SG4 gives Zr2Pt2GaAl (P-6m2) a cell volume per atom of 17 Å^3/atom.

GFN1-xTB (tight binding) predicts that rhombohedral Al₂PAs (R3̄m) (lattice fixed to that of Ga₂PAs) has a VRH shear modulus G of 21.39 GPa, a modulus of elasticity (Hill average) of 54.54 GPa, a single-crystal elastic constant C11 of 61.15 GPa, a single-crystal elastic constant C12 of 23.04 GPa, a single-crystal elastic constant C13 of 24.21 GPa and a single-crystal elastic constant C33 of 111.1 GPa.

HSE06 predicts that rhombohedral HfZn₃Ga₃ (R3̄m) (-0.5% equibiaxial strain in (0001)) has a calculated energy band gap of 0.0 eV.

AM05 gives tetragonal RuCu₃Al (I4mm) (remark: doubtful: it includes the strain energy of another functional's geometry) an enthalpy of formation of 0.1 eV/atom.

MS0 gives rhombohedral CaPS₃ (R3̄) a hole conductivity effective mass (directional harmonic mean) of 1.636 m₀.

HISS+SOC gives Ca2Pt2Li (Immm) a calculated energy band gap of 0.0 eV.

HSE06 gives monoclinic Ba₂BiTaO₆ (C2/m) (uniaxial strain ∥ [001]: +1.5%) a calculated minimum direct band gap of 3.470 eV, a median ħω of optical transitions of 8.499 eV, a strain energy of 1.757 meV per atom and a stress along the uniaxial loading direction (positive for tension) of 2.598 GPa. In experiments on Ba2BiTaO6 (R-3), the band gap is 3.2 eV (film, 40 nm, optical absorption).

PBEsol predicts that tetragonal ScCoC (P4₂/mmc) (treated as non-magnetic) has a lattice parameter a of 3.531 Å, a unit-cell edge length c of 6.028 Å, a volumetric mass density of 5.121 g cm⁻³ and an average distance from each atom to its closest neighbor of 1.951 Å.

HSE06 predicts that Ag2CO3 (P21/m) (+1.5% uniaxial strain along [100], other dimensions held) has a calculated minimum direct band gap of 2.686 eV.

WC gives orthorhombic Mg₂Ge (Pnma) a N(E) within ~0.4 eV of E_F of 0.210 states/eV per atom.

BLYP gives cubic LuCu₆Se₈ (Fm3̄m) (remark: doubtful: it includes the strain energy of another functional's geometry) an enthalpy of formation of -0.3 eV/atom.

evGW0@PBEsol gives Ca2HfTiO6 (I4/m) (at 3 GPa) a calculated energy band gap of 5.4 eV.